{"compound": "monoclinic Gd2O3", "space_group": "C2/m", "system": "Lu substituting for Gd (site 1 of 3), 1 in 12", "method": "HSE06 hybrid DFT", "calculated largest energy gap near the Fermi level [eV]": 5.124, "calculated occupied-unoccupied gap [eV]": 5.124, "total magnetization of the cell [μB]": 77, "largest single-site spin moment (m_max) [μB]": 6.933, "experiment": "Gd2O3 (C2/m): optical gap 5.1 eV (roughly, at an unstated temperature, by electron energy-loss spectroscopy, on a thinned polycrystal)"}
{"compound": "orthorhombic KHS", "space_group": "Cmcm", "system": "As_S center, 1 in 8", "method": "SCAN", "calculated largest energy gap near the Fermi level [eV]": 1.932, "calculated occupied-unoccupied gap [eV]": 0.618}